Simulation summary

DFT (r2SCAN) predicts that Hf2TaNbC4 [#10] has a cell volume per atom of 11.8 Å^3/atom. r2SCAN+rVV10 gives Ba6AsP2Cl3 [#12] a cell volume per atom of 35.1 Å^3/atom. DFT (r2SCAN) predicts that Na2Cr2TiSe6 [#12] has a cell volume per atom of 22.4 Å^3/atom. r2SCAN+rVV10 predicts that RhPoCl [#12] has a cell volume per atom of 24.2 Å^3/atom. r2SCAN+rVV10 predicts that IF7 [Aea2] has a cell volume per atom of 13.8 Å^3/atom. r2SCAN+rVV10 gives Na3CePu3S8 [#166] a cell volume per atom of 24.8 Å^3/atom. DFT (r2SCAN) gives SrCaY2In4 [#166] a cell volume per atom of 28.4 Å^3/atom. r2SCAN+rVV10 gives RbPdHBr6 [P-1] a cell volume per atom of 29.4 Å^3/atom. r2SCAN+rVV10 gives La6P5S [#12] a cell volume per atom of 27.2 Å^3/atom. r2SCAN+rVV10 predicts that Al2Po3 [#44] has a cell volume per atom of 34.6 Å^3/atom. DFT (r2SCAN) gives Ca2Pt7GaSi3 [#119] a cell volume per atom of 17.1 Å^3/atom. DFT (r2SCAN) predicts that Nb2Ni12P7 [#174] has a cell volume per atom of 11.4 Å^3/atom. DFT (r2SCAN) gives Ba2Pt6BSb [R-3m] a cell volume per atom of 20.5 Å^3/atom. DFT (r2SCAN) gives TaSb3O8 [#7] a cell volume per atom of 13.3 Å^3/atom. DFT (r2SCAN) predicts that Nb6RuAl [#200] has a cell volume per atom of 17.1 Å^3/atom. DFT (r2SCAN) predicts that Mn3Sn [#225] has a cell volume per atom of 16.3 Å^3/atom. Experiment gives Mn3Sn (P63/mmc) a volume of 15.77 Å³/atom (diffraction). DFT (r2SCAN) predicts that Y3Pt3Si2 [#62] has a cell volume per atom of 19.8 Å^3/atom. DFT (r2SCAN) predicts that Cr2TeSe2 [#71] has a cell volume per atom of 23.1 Å^3/atom. DFT (r2SCAN) predicts that HoCu4Ag [#216] has a cell volume per atom of 14.6 Å^3/atom. DFT (r2SCAN) gives Mg6RhIr [#25] a cell volume per atom of 17.2 Å^3/atom. DFT (r2SCAN) predicts that Ti6O [#163] has a cell volume per atom of 15.2 Å^3/atom. Experiment gives it a volume of 15.49 Å³/atom (diffraction). DFT (r2SCAN) gives LaCoSi3 [#65] a cell volume per atom of 17.9 Å^3/atom. DFT (r2SCAN) gives Li3Pu2ZrS6 [#12] a cell volume per atom of 20.4 Å^3/atom. DFT (r2SCAN) gives Ti2PtIn [#123] a cell volume per atom of 17.1 Å^3/atom.